Resistivity at 300 K, by material and method

Zr2CSe MAX phase: calculated: r²SCAN 18.2 μΩ cm; GGA-PBEsol 13.96 μΩ cm | experiment: 157 μΩ cm (211 MAX phase, hexagonal, ceramic, 98.3% dense, 293.15 K, four-probe)
rutile OsO2: calculated: r²SCAN 19.13 μΩ cm; GGA-PBEsol 30.34 μΩ cm | experiment: 30.7 μΩ cm (295 K); 60 μΩ cm (300 K)
Ta2Si (I4/mcm): calculated: r²SCAN 36 μΩ cm; the Boltzmann equation for a metal (on r2SCAN's electron-phonon coupling, with PBEsol's spin-orbit correction) 39.43 μΩ cm; PBEsol+SOC 40 μΩ cm; GGA-PBEsol 37.07 μΩ cm | experiment: 124 μΩ cm (293 K)
6R-CaSi2 (R-3m): calculated: r²SCAN 26.77 μΩ cm | experiment: 56 μΩ cm (6-layer polytype, single crystal, 295 K); 63 μΩ cm (6-layer polytype, single crystal, 295 K)
Nb4AlC3 MAX phase: calculated: phonons alone in r2SCAN, at 300 K 42.42 μΩ cm; r²SCAN 42 μΩ cm | experiment: 75.2 μΩ cm (Ti4AlN3 type, ceramic, 300 K, electrical conductivity); 75 μΩ cm (polycrystal, 295 K); 44.4 μΩ cm (ceramic, 298 K, spark plasma sintered, under 6 wt% Nb2AlC and Al3Nb impurities)
Nb2AlC MAX phase (P63/mmc): calculated: r²SCAN 16.17 μΩ cm; GGA-PBEsol 16.26 μΩ cm; phonons alone in r2SCAN, at 300 K 16.22 μΩ cm | experiment: 39 μΩ cm (295 K); 29 μΩ cm (300 K); 29.4 μΩ cm (ceramic)
fcc Ca: calculated: r²SCAN 5.87 μΩ cm; GGA-PBEsol 9.671 μΩ cm | experiment: 3.45 μΩ cm (298 K); 3.4 μΩ cm (FCC, 298 K); 3.43 μΩ cm (293 K); 3.5 μΩ cm (293 K)
Ta5Ge3 (I4/mcm): calculated: the Boltzmann equation for a metal (on r2SCAN's electron-phonon coupling, with PBEsol's spin-orbit correction) 41.74 μΩ cm; r²SCAN 32.39 μΩ cm | experiment: 159.9 μΩ cm (α, 298 K)
CrB-type YSi (Cmcm): calculated: r²SCAN 23.91 μΩ cm; GGA-PBEsol 22.8 μΩ cm | experiment: 51 μΩ cm (293 K)
SrPd2As2 (I4/mmm): calculated: GGA-PBEsol 28.44 μΩ cm; r²SCAN 29.99 μΩ cm | experiment: 20 μΩ cm (in the basal plane, 300 K, four-probe ac)
hcp Os: calculated: r²SCAN 7.329 μΩ cm; PBEsol+SOC 7.7 μΩ cm; GGA-PBEsol 6.905 μΩ cm | experiment: 9.5 μΩ cm (hexagonal, 298 K); 9.09 μΩ cm (hcp, 295 K)
CrB-type VB (Cmcm): calculated: phonons alone in r2SCAN, at 300 K 10.06 μΩ cm; GGA-PBEsol 9.089 μΩ cm; r²SCAN 10.06 μΩ cm | experiment: 35 μΩ cm (approximate)
PtSn4 (Ccce): calculated: the Boltzmann equation for a metal (on r2SCAN's electron-phonon coupling, with PBEsol's spin-orbit correction) 35.48 μΩ cm | experiment: 42 μΩ cm (orthorhombic PtSn4 type, single crystal, 295 K, electrical transport)
Ti2PTe2 (R-3m): calculated: GGA-PBEsol 43.63 μΩ cm | experiment: 114 μΩ cm (rhombohedral tetradymite type, single crystal, in the basal plane, 300 K, four-point ac resistivity)
B1 ScAs: calculated: r²SCAN 17.4 μΩ cm; GGA-PBEsol 14.1 μΩ cm | experiment: 219 μΩ cm (powder, 300 K, four-lead)
spinel CuCr2Se4: calculated: GGA-PBEsol 71 μΩ cm | experiment: 100 μΩ cm (spinel, 298 K); 382 μΩ cm (spinel, ceramic, 298 K, conductivity, pressure-sintered, 98.5% dense); 280 μΩ cm (spinel, polycrystal, 298 K, hot-pressed, >90% dense, Van der Pauw)